## awaruite (Ni3Fe)
revTPSS results
mean density of states in a window of roughly ±0.2 eV centred on EF: 0.694 states/eV per atom
mean Fermi velocity ⟨vF⟩: 3.216 10⁵ m/s
DOS spin polarization near EF: -57.39 %
largest local spin magnetic moment μ_spin: 2.900 μ_B
experiment: ordered moment = 2.97 μB (Cu3Au type (L1_2), for Fe, 298 K, neutron diffraction and magnetization)

## ZnTe (zinc telluride)
PBE results
harmonic mean of the directional hole effective masses: 0.176 m_e
experiment: hole mass = 0.6 m_e (zincblende)

## Ag2BrI (R3m)
r2SCAN+rVV10 results
remark: doubtful: it includes the strain energy of another functional's geometry
formation energy per atom: -0.5 eV per atom

## orthorhombic magnesium aluminum zirconium oxide MgAl2ZrO6 (Imm2, orthorhombic)
PBEsol results
calculated density: 4.638 g/cm3
average nearest-neighbor distance: 1.909 Å
a-axis length: 5.133 Å
b-axis lattice constant: 7.446 Å
cell length c: 4.974 Å
mean bond length between the Mg site and its 5 nearest neighbours: 2.123 Å

## trigonal C1 Ga1 Ge1 Ta1 (P3m1, trigonal)
MACE-MPA-0 (machine-learned potential) results
incompressibility: 86 GPa

## trigonal hafnium titanium sulfide Hf2TiS6 (P-3m1, trigonal)
rev-vdW-DF2 results
remark: doubtful: the gap is so narrow that the bands may be inverted
harmonic mean of the directional hole effective masses: 0.560 m_e

## monoclinic ordered Hf0.4Ti0.6N (C2/m, monoclinic), -2.4% isotropic strain within the (001) plane
WC results
average volume per atom: 10 Å3/atom

## orthorhombic ordered Ge0.25Si0.75 (Pmn21, orthorhombic), -0.75% isotropic strain within the (001) plane
LDA results
strain-induced change in total energy: 1.224 meV per atom
average in-plane normal stress (+ tensile, − compressive): -1.317 GPa

## monoclinic Pb2P2O7 (lead(II) pyrophosphate) (P21/c, monoclinic), +4.5% isotropic strain within the (001) plane
GLLB-SC results
calculated smallest valence-to-conduction band gap at the same k-point: 6.730 eV

## alpha-PbO2-type stannic oxide (Pbcn, orthorhombic), external pressure of 7.5 GPa
SevenNet-l3i5 (machine-learned potential) results
average volume per atom: 12 Å3/atom
experiment: SnO2 (P42/mnm) at ambient pressure: volume = 11.92 Å³/atom (diffraction)

## hexagonal zirconium hafnium indium carbide ZrHfInC (P-6m2, hexagonal)
r²SCAN results
average volume per atom: 18 Å3/atom

## orthorhombic magnesium cobalt oxide MgCoO2 (Pmc21, orthorhombic)
LDA+U results
largest local spin magnetic moment μ_spin: 2.496 μ_B

## cubic nickel zinc oxide Ni5ZnO8 (F-43m, cubic)
PBE+U results
a-axis length: 8.299 Å

## orthorhombic Cs2Te (caesium telluride) (Fdd2, orthorhombic)
PET-OMAD-S+D3(BJ) (machine-learned potential) results
formation energy per atom: -1.0 eV per atom
experiment: Cs2Te (Pnma): formation enthalpy = -363 kJ/mol (at 298.15 K, by solution calorimetry)

## tetragonal ordered Ge0.25Si0.75O2 (P-4, tetragonal), [100] axis strained uniaxially by +2%
PBEsol results
cell length c: 7.382 Å
calculated density: 2.521 g/cm3
average nearest-neighbor distance: 1.635 Å
shortest Ge nearest-neighbour distance: 1.734 Å
distance from Ge to its farthest first-shell neighbor: 1.736 Å
mean transverse strain ε_trans: 0.104 %

## tetragonal C1 Mo2 N1 Ti2 (I-4m2, tetragonal), external pressure of 12 GPa
PBEsol results
mean density of states in a window of roughly ±0.2 eV centred on EF: 0.769 states/eV per atom

## anti-NiAs-type niobium mononitride
PBEsol results
average volume per atom: 10 Å3/atom
experiment: volume = 10.55 Å³/atom (diffraction)

## hexagonal V5Si3 (pentavanadium trisilicide) (P63/mcm, hexagonal)
PET-OMat-S (machine-learned potential) results
average volume per atom: 13 Å3/atom
experiment: V5Si3 (I4/mcm): volume = 13.21 Å³/atom (diffraction)

## BC2N (Pmm2), -1.5% biaxial strain in the (100) plane
PBE results
static εr: 7

## rhombohedral indium gallium aluminum phosphide InGa2Al2P5 (R3m, rhombohedral), -1.5% isotropic strain within the (11-20) plane
PBEsol results
electron band mass: 0.36 m_e

## NbMoS2Se2 (P3m1)
PBE+D3(BJ) results
formation energy per atom: -0.9 eV per atom

## Hf4CN3 (C2/m), started as C2/m (form 1)
PBEsol results
mean density of states in a window of roughly ±0.4 eV centred on EF: 0.251 states/eV per atom

## monoclinic barium manganese palladium oxide Ba2Mn3Pd7O14 (C2/m, monoclinic)
PBE+U results
average volume per atom: 14 Å3/atom

## Ru2CoNiSi8 (P4mm)
MACE-MPA-0 (machine-learned potential) results
formation energy per atom: -0.4 eV per atom

## tetragonal Mn-Fe-Pt-Ni compound MnFePtNi9 (P4mm, tetragonal), -2% isotropic strain within the (110) plane
PBE results
average volume per atom: 11 Å3/atom

## tetragonal O8 Si2 Ta1 Y1 (I-4m2, tetragonal), [100] axis strained uniaxially by +1%
PBE results
cell length c: 5.971 Å
calculated density: 5.527 g/cm3
average nearest-neighbor distance: 1.733 Å
shortest Ta nearest-neighbour distance: 2.112 Å
distance from Ta to its farthest first-shell neighbor: 2.183 Å
mean transverse strain ε_trans: -0.153 %

## tetragonal lanthanum ruthenium aluminum oxide La2RuAlO6 (P4/mmm, tetragonal), external pressure of 3 GPa
PBEsol results
remark: doubtful
net magnetic moment μ: 0.0 μ_B/atom

## ScInN2 (P3m1)
MACE-MPA-0 (machine-learned potential) results
remark: without LO-TO splitting
highest phonon wavenumber at q = 0 (without LO–TO splitting): 509 cm^-1

## tetragonal potassium lanthanum zirconium selenide KLaZr2Se6 (P4/mmm, tetragonal), external pressure of 6 GPa
r²SCAN results
remark: doubtful: the gap is so narrow that the bands may be crossed or inverted
calculated band gap: 0.1 eV

## rhombohedral ordered Zr0.4Ti0.6N (R-3m, rhombohedral)
PBE results
mean density of states in a window of roughly ±0.2 eV centred on EF: 0.419 states/eV per atom

## tetragonal Br6 K1 Rb1 Se1 (P4/nmm, tetragonal)
PBE results
calculated density: 3.627 g/cm3
average nearest-neighbor distance: 2.866 Å
a-axis length: 7.627 Å
cell length c: 10.75 Å

## monoclinic C1 Ge1 Se4 (Cc, monoclinic), +1.12% shear, axes [100] and [010]
PBE results
strain-induced change in total energy: 0.151 meV per atom
shear stress: 0.156 GPa